Computed values

Ni2Cu2N (nickel copper nitride) (space group P4/mmm), -0.8% uniaxial strain along [110]
functional: SevenNet-l3i5 (machine-learned potential)
volume: 10.8 Å³/atom

Ga2TeSe (space group R3m), -1% biaxial strain in the (0001) plane
functional: DFT (LDA)
energy relative to the unstrained cell: 1.626 meV/atom
mean in-plane stress, positive in tension: -1.016 GPa

strontium hafnate (SrHfO3) (space group P4/mbm)
functional: DFT (LDA)
calculated smallest direct gap: 3.804 eV
experimental value: SrHfO3 (Pnma): band gap = 6.1 eV (film, spectroscopic ellipsometry)

tungsten triselenide (WSe3) (space group P4/ncc), -3% biaxial strain in the (001) plane, other dimensions held
functional: hybrid DFT (HSE06)
remark: doubtful: the step to a band edge, which was taken from another method's bands, may not hold here
calculated band gap: 0.49 eV